Computed values

C7Hf2Nb2Ti3 (R-3m, rhombohedral) by mBEEF (remark: doubtful: it includes the strain energy of another functional's geometry) => formation energy -0.87 eV/atom
Ti2TaRu4Al (R3m), neutral Ta vacancy, 32-atom cell by r2SCAN => density of states within about 0.4 eV of the Fermi level 0.471 states/eV per atom
PdGaO2 (R-3m), (11-20) surface, 7.3 Å film by HSE06 => density of states within about 0.2 eV of the Fermi level 0.062 states/eV per atom
Br2Cl4Rb2V (I4/mmm, tetragonal), (1 0 1) face, slab thickness = 11.5 Å by HISS => theoretical band gap 2.62 eV
BeCd2Te3 (Cmc21, orthorhombic) by r2SCAN => formation energy -0.51 eV/atom
F5O3V4 (Imm2, orthorhombic), substitutional Zr impurity at the vanadium site (next to 3 F and 3 O), substituted fraction x = 1/12 by HISS => net spin moment of the cell 26 μB
ordered Pt2Ge0.5Si0.5 (P4/mmm, tetragonal), substitutional In impurity at the Ge site, substituted fraction x = 1/4 by MS0 => density of states within about 0.4 eV of the Fermi level 0.290 states/eV per atom
stannite Ag2CdGeSe4 (I-42m, tetragonal), substitutional Pb impurity at the Ag site, substituted fraction x = 1/10 by LDA => theoretical gap between filled and empty levels 0.000 eV
Hf3Zr3NiSb2 (P31m), neutral H interstitial, 27-atom cell, from the pure elements by PBEsol => formation energy -0.68 eV
Au2IrMg3 (P4/mmm, tetragonal), (1 1 0) face, slab thickness = 8.8 Å by HSE06 => work function 4.22 eV
Nb3S6Sn (P6322, hexagonal), substitutional vanadium impurity at the Nb site (site 2 of 2), substituted fraction x = 1/12 by PBEsol => density of states within about 0.4 eV of the Fermi level 0.338 states/eV per atom
Fe2RhNi9 (P4/mmm), neutral Ni vacancy (site 1 of 4), 48-atom cell by PBEsol => mean outward shift of the defect site's first shell of neighbours -0.026 Å, largest shift of a host atom 0.107 Å
huanzalaite (MgO4W), substitutional As impurity at the W site, substituted fraction x = 1/8 by SOGGA11 (remark: doubtful: it includes the strain energy of another functional's geometry) => substitution energy 6.31 eV
Co2Fe2Mn3 (R3m, rhombohedral), (11-20) face, slab thickness = 6.0 Å by r2SCAN (remark: doubtful) => work function 4.06 eV
ordered Mg0.25Zn0.75S (Cm, monoclinic), (0 1 0) face, slab thickness = 7.7 Å by HISS => theoretical smallest direct gap 4.443 eV; vs observed: Mg0.25Zn0.75S (alloy, P63mc): band gap = 3.95 eV (film, 300 K, optical transmission)
Hf3Sn2S2Se8 (P-3m1), Ga substituting for Sn, 1 in 6 by r2SCAN+D3(BJ) (remark: doubtful: the moment doesn't fit the electron count, so bands are partly filled on this k-mesh) => net spin moment of the cell 0.594 μB, largest spin moment on one atom 0.159 μB